DFT results

r2SCAN meta-GGA run on manganese metavanadate (MnV2O6) (space group #139) finished: calculated smallest direct gap = 1.76 eV [lab value: MnV2O6 (C2/m): smallest direct gap 1.44 eV (powder, diffuse reflectance)]
HSE06 hybrid DFT run on Na2AuAs (space group Cmcm) finished: calculated smallest direct gap = 0.79 eV
r2SCAN+U run on CsCoO2 (space group #15) finished: calculated smallest direct gap = 1.57 eV
HSE06 hybrid DFT run on KLuO2 (space group #166) finished: calculated smallest direct gap = 5.45 eV
HSEsol run on Rb2Pd3Se4 (space group Fmmm) finished: calculated smallest direct gap = 1.91 eV, ρ_calc = 5.59 g/cm^3, formation energy ΔE_cp relative to the most competing phases = -79 meV atom⁻¹
r2SCAN+rVV10 run on EuRe2O8 (space group #164) finished: calculated smallest direct gap = 0.12 eV
HSE06 hybrid DFT run on AuNbI6 (space group #9) finished: calculated smallest direct gap = 1.14 eV
r2SCAN meta-GGA run on Be8BC3H (space group #99) finished: calculated smallest direct gap = 0.47 eV
r2SCAN meta-GGA run on LiSr3Fe2N3 (space group #66) finished: calculated smallest direct gap = 0.27 eV
r2SCAN+rVV10 run on SbBO3 (space group #19) finished: calculated smallest direct gap = 4.41 eV
HSE06 hybrid DFT run on Tl2HgBr4 (space group Fd-3m) finished: calculated smallest direct gap = 2.45 eV
HSE06 hybrid DFT run on TaNSe (space group R-3m) finished: calculated smallest direct gap = 0.75 eV
HSE06 hybrid DFT run on KMnO4 (space group Pnma) finished: calculated smallest direct gap = 3.35 eV
HSE06 hybrid DFT run on silver bismuth tetraiodide (AgBiI4) (space group #10) finished: calculated smallest direct gap = 1.89 eV [lab value: AgBiI4 (alloy, Fd-3m): smallest direct gap 1.8 eV (film, UV-vis absorption)]
HSE06 hybrid DFT run on Cd3V2O8 (space group C2/m) finished: calculated smallest direct gap = 4.27 eV
r2SCANh run on Cu3Al2Te4I (space group #119) finished: calculated smallest direct gap = 1.73 eV, ρ_calc = 5.34 g/cm^3, formation energy ΔE_cp relative to the most competing phases = 17 meV atom⁻¹
HSE06 hybrid DFT run on LiMnP (space group #129) finished: calculated smallest direct gap = 2.01 eV
r2SCAN+U run on MnF2 (space group Fd-3m) finished: calculated smallest direct gap = 4.52 eV [lab value: MnF2 (rutile, P42/mnm): band gap 9.0 eV]
r2SCAN meta-GGA run on Na2AgBiO4 (space group #10) finished: calculated smallest direct gap = 0.59 eV
HSE06 hybrid DFT run on BaGeB2O6 (space group P1) finished: calculated smallest direct gap = 6.64 eV
DFT (PBEsol) run on Tl4(CO3)Cl2 (space group #38) finished: calculated smallest direct gap = 1.88 eV
r2SCAN meta-GGA run on SrAl2ThO6 (space group #51) finished: calculated smallest direct gap = 4.71 eV
r2SCAN meta-GGA run on CuZn2GaO4 (space group #164) finished: calculated smallest direct gap = 0.80 eV
r2SCAN+rVV10 run on cesium hexafluorophosphate (CsPF6) (space group #148) finished: calculated smallest direct gap = 8.74 eV
r2SCANh run on Ba2LuAuO4 (space group #123) finished: calculated smallest direct gap = 2.85 eV, ρ_calc = 7.68 g/cm^3, formation energy ΔE_cp relative to the most competing phases = -4 meV atom⁻¹
HSE06 hybrid DFT run on cubic hafnium(IV) nitride finished: calculated smallest direct gap = 1.95 eV [lab value: band gap 2.05 eV (soft X-ray absorption and emission spectroscopy)]
HSE06 hybrid DFT run on NaIrS2 (space group P-3m1) finished: calculated smallest direct gap = 2.36 eV
HSE06 hybrid DFT run on Ge2RuI6 (space group C2/m) finished: calculated smallest direct gap = 1.52 eV
HSE06 hybrid DFT run on YOCl (space group R-3m) finished: calculated smallest direct gap = 6.30 eV
HSE06 hybrid DFT run on Tl3Bi2O4Br3 (space group #123) finished: calculated smallest direct gap = 2.65 eV
HSE06 hybrid DFT run on calcium carbonate (CaCO3) (space group #19) finished: calculated smallest direct gap = 7.09 eV, ρ_calc = 2.67 g/cm^3, formation energy ΔE_cp relative to the most competing phases = 12 meV atom⁻¹ [lab value: CaCO3 (phase not stated): density 2700 kg/m³ (biological mineral)]
HSE06 hybrid DFT run on NaLuSe2 (space group R-3m) finished: calculated smallest direct gap = 3.94 eV, ρ_calc = 5.95 g/cm^3, formation energy ΔE_cp relative to the most competing phases = -140 meV atom⁻¹